Calculated properties

At the WC level, 4H hexagonal silver shows an average volume per atom of 17 Å^3/atom. In the lab, it shows a volume of 18.04 Å³/atom (diffraction). According to GGA-PBEsol, PdPt5Ge2Si in Amm2 (+1.6% biaxial strain in the (001) plane) has an average volume per atom of 15 Å^3/atom. At the LDA level, GaIn2As3 in I-4m2 shows an average volume per atom of 26 Å^3/atom. At the LDA level, Al4Se3Te3 in P2/m shows an average volume per atom of 24 Å^3/atom. At the LDA level, In2Pb3S6 in P3m1 shows an average volume per atom of 27 Å^3/atom. According to GGA-PBE, GaIn3P4 in P-43m (-1.2% biaxial strain in the (111) plane) has an average volume per atom of 25 Å^3/atom. According to PET-OMat-S (machine-learned potential), ZnCd5S6 in Cm has an average volume per atom of 25 Å^3/atom. According to PBE+D3, BCT-zinc oxide has an average volume per atom of 13 Å^3/atom. When ZnO (P63mc) is measured, the volume is 11.80 Å³/atom (diffraction). At the PET-MAD-S 1.6 (machine-learned potential) level, WZ indium phosphide (at 1 GPa) shows an average volume per atom of 25 Å^3/atom. Experiment gives InP (F-43m) at ambient pressure a volume of 25.41 Å³/atom (diffraction). According to GGA-PBE, SnSi5C4Ge2 in P3m1 (+1.5% biaxial strain in the (10-10) plane) has an average volume per atom of 15 Å^3/atom. According to PET-OMat-S (machine-learned potential), PtAu in P-6m2 (-0.5% uniaxial strain along [0001]) has an average volume per atom of 17 Å^3/atom. At the PET-OMat-S (machine-learned potential) level, Zn7MgO8 in Pm (-1.6% biaxial strain in the (010) plane) shows an average volume per atom of 12 Å^3/atom. At the PBE+D3(BJ) level, 1T-titanium ditelluride in P-3m1 (+1.2% uniaxial strain along [1-100]) shows an average volume per atom of 25 Å^3/atom. Experimentally, unstrained TiTe2 (P-3m1) has a volume of 26.76 Å³/atom (diffraction). According to GGA-PBEsol, Al5Cu4Co3 in Cmm2 has an average volume per atom of 13 Å^3/atom. According to EAM (force field), AuPd in R-3m (+0.5% biaxial strain in the (0001) plane) has an average volume per atom of 16 Å^3/atom. According to r²SCAN, TiWSi2 in Pmm2 (+1% biaxial strain in the (001) plane) has an average volume per atom of 15 Å^3/atom. According to GGA-PBEsol, AlScLu2O6 in R-3 has an average volume per atom of 11 Å^3/atom. According to WC, Cd2SSe in P3m1 has an average volume per atom of 27 Å^3/atom. According to GGA-PBE, Al4AgNi2Ru in R-3m (+3.6% biaxial strain in the (0001) plane) has an average volume per atom of 14 Å^3/atom. According to MACE-MPA-0 (machine-learned potential), Ba2ScNbO6 in Pmm2 has an average volume per atom of 15 Å^3/atom. At the PET-OMat-S (machine-learned potential) level, ZnCdMg2O4 in P3m1 shows an average volume per atom of 13 Å^3/atom. At the PET-OMat-S (machine-learned potential) level, Sc2O3 in P-3m1 shows an average volume per atom of 11 Å^3/atom. In experiments on Sc2O3 (Ia-3), the volume is 11.89 Å³/atom (296 K, diffraction). According to GGA-PBE, FeCu3Co4Mn4Ni4 in I4mm (at 5 GPa) has an average volume per atom of 11 Å^3/atom. At the LDA level, 2H-PbI2 in P-3m1 (-0.75% biaxial strain in the (0001) plane) shows an average volume per atom of 39 Å^3/atom. In experiments on unstrained PbI2 (P-3m1), the volume is 41.79 Å³/atom (diffraction). According to r²SCAN, Cd4Se2STe in Pmm2 has an average volume per atom of 29 Å^3/atom. According to GGA-PBEsol, rocksalt lanthanum monoselenide (at 6 GPa) has an average volume per atom of 26 Å^3/atom. In experiments on LaSe (Fm-3m) at ambient pressure, the volume is 27.65 Å³/atom (diffraction). At the revTPSS level, TaN in P-62m (-2% biaxial strain in the (0001) plane) shows an average volume per atom of 11 Å^3/atom. As measured, unstrained TaN (P-62m) has a volume of 11.34 Å³/atom (diffraction). According to r²SCAN, SnGe2Si3N8 in Pm (at 5 GPa) has an average volume per atom of 12 Å^3/atom. According to GGA-PBEsol, Nd2PtO4 in Fmmm has an average volume per atom of 14 Å^3/atom. At the MACE-MPA-0 (machine-learned potential) level, CaCu5-type Co5La shows an average volume per atom of 15 Å^3/atom. Experiment gives it a volume of 14.96 Å³/atom (diffraction). At the PET-OMat-S+D3(BJ) (machine-learned potential) level, wurtzite cadmium sulfide shows an average volume per atom of 25 Å^3/atom. In experiments on CdS (P63mc), the volume is 25.12 Å³/atom (diffraction). At the GGA-PBE level, ZnCdO2 in P3m1 shows an average volume per atom of 15 Å^3/atom.